compound & space group & system & lab value & theory & remark & result \\
\hline
TiHf2S6 & - & sheet & - & hybrid DFT (HSE06) & - & EA 5.36 eV \\
rocksalt SnSe & Fm$\bar{3}$m, no. 225 & substitutional Ga on the Sn site (Ga$_{Sn}$), 1 in every 16 substituted & - & DFT-PBEsol & - & a-axis lattice constant 5.921 angstrom; ⟨d$_{NN}$⟩ (dopant site, 6-fold coordination) 2.942 angstrom; atomic volume change ΔΩ/Ω$_{0}$ -1.262 % \\
PtPd$_{2}$ & I4/mmm, no. 139 & (001)-oriented surface, 5.9 Å thick & - & PW91 & doubtful: it includes the strain energy of another functional's geometry & surface energy γ 1.56 J/m² \\
Co$_{3}$B & Pnma, no. 62 & - & ordered moment = 1.116 μB (for Co, saturation magnetization) & DFT (LDA) & - & DOS near E$_{F}$ (about ±0.4 eV) 1.154 states/eV per atom; spin polarization around the Fermi energy -46.97 %; largest local spin magnetic moment μ$_{spin}$ 1.084 μ_B \\
Sn3Se2Te & P-3m1 & (11-20) surface, 6.5 Å film & - & DFT-PBE & - & surface energy γ 0.42 J/m² \\
NaMnO2 & P-1 & neutral Mn vacancy, 32-atom cell & - & DFT-PBEsol & - & avg. 1NN radial relaxation around the defect (+ outward, − inward) 0.192 angstrom; greatest distance moved by any host atom 0.560 angstrom \\
RbAuSe & Cmcm, no. 63 & neutral vacancy on the Rb sublattice (V$_{Rb}$), biaxially strained by +1.5% in the (001) plane, cell of 24 atoms & - & hybrid DFT (HSE06) & doubtful & net spin magnetic moment per cell 0.044 μ_B; largest local spin magnetic moment μ$_{spin}$ 0.010 μ_B \\
Ge$_{2}$Sb$_{2}$Se$_{3}$S$_{2}$ & Cm, no. 8 & - & - & DFT (LDA) & - & formation energy per atom -0.25 eV atom⁻¹ \\
Mo$_{2}$Si$_{3}$C$_{5}$ & R3m, no. 160 & substitutional Sb on the Si site (Sb$_{Si}$) (site 3 of 3), 1 in every 12 substituted & - & DFT-PBE & - & a-axis lattice constant 3.138 angstrom; lattice constant c 41.10 angstrom; ⟨d$_{NN}$⟩ (dopant site, 4-fold coordination) 2.090 angstrom; atomic volume change ΔΩ/Ω$_{0}$ 2.164 % \\
Co$_{3}$Al$_{2}$Fe & P$\bar{3}$m1, no. 164 & - & - & PET-OMat-S (machine-learned potential) & - & isotropic aggregate V$_{S}$ 3.820 km s⁻¹; elastic-constant Debye temperature T$_{D}$ 559.3 K \\
wolframite-type ScTaO$_{4}$ & - & (001)-oriented surface, 7.7 Å thick & - & DFT-PBE & - & EA 3.50 eV \\
AgAlO2 & P63/mmc & - & - & PW91 & - & theoretical smallest valence-to-conduction band gap at the same k-point 2.673 eV \\
MgSb2O6 & C2/m & - & - & PET-OMAD-S (machine-learned potential) & - & G$_{H}$ 46.73 GPa; aggregate Young's modulus Y (VRH) 120.9 GPa; highest zone-center phonon frequency of the computed cell 774.1 cm-1 \\
RuCoNi & P3m1 & (11-20) surface, 3.9 Å film & - & DFT-PBE & - & average nearest-neighbor distance ⟨d$_{NN}$⟩ 2.385 angstrom; extent of the slab's atomic coordinates along the surface normal 2.433 angstrom; minimum interatomic distance 2.272 angstrom \\
2H-WSSe & P63mc & sheet, 3 layers & - & DFT-PBE & - & hole effective mass (harmonic mean over directions) 0.969 m₀ \\
GaAlNAs & P3m1, no. 156 & neutral Ga on the Al site (Ga$_{Al}$), simulation box of 36 atoms & - & DFT-PBEsol & doubtful & DOS near E$_{F}$ (about ±0.4 eV) 0.144 states/eV per atom \\
LiF & Fm-3m & S substituting for F, 1 in 16 & - & DFT-PBE & - & net spin magnetic moment per cell 1 μ_B; largest local spin magnetic moment μ$_{spin}$ 0.692 μ_B \\
PdAl$_{2}$ & - & (111) film, thickness ~14 Å, Ge replacing the outermost Al atoms & - & rev-vdW-DF2 & - & electron work function 4.84 eV \\
GeSi7 & Pm & - & - & DFT-PBE & - & cell volume per atom 20.9 A^3/atom \\
Ta2NbVO10 & Pm & - & - & DFT-PBEsol & - & conduction-band effective mass 0.79 m₀ \\
KHg2 & - & (110) film, about 11 Å thick & - & DFT (LDA) & doubtful & DOS near E$_{F}$ (about ±0.2 eV) 0.450 states/eV per atom \\
Al2AsBi & P3m1 & (11-20) surface, 12.8 Å film & - & DFT-PBE & - & EA 3.76 eV \\
ordered TiSi$_{0.5}$Ge$_{0.5}$ & P2$_{1}$/m, no. 11 & - & - & DFT-PBEsol & - & cell volume per atom 15.0 A^3/atom \\
Fe3Ge & Pm-3m & neutral N interstitial, 32-atom cell, Fe-rich & - & PET-OMat-S (machine-learned potential) & - & E$_{f}$ 0.19 eV \\